Simulation summary

When Sn4PbSi3 in R3m, #160 (on the lattice of Sn4GeSi3) is calculated with r2SCAN, the density of states N(E) averaged over approximately E_F ± 0.2 eV is 0.148 states/eV per atom.

We ran HSE06 on anti-Ruddlesden-Popper Ca4Sb2O in I4/mmm and found that its mean atomic volume is 26 Å^3/atom. In the lab, it shows a volume of 25.53 Å³/atom (diffraction).

We ran PBEsol on niobium monotelluride in P-6m2, #187 and found that its density of states N(E) averaged over approximately E_F ± 0.4 eV is 0.681 states/eV per atom.

When Mg3Rh2Cu in Cmmm, #65 is calculated with r²SCAN+rVV10, the ΔH_f is -0.4 eV per atom.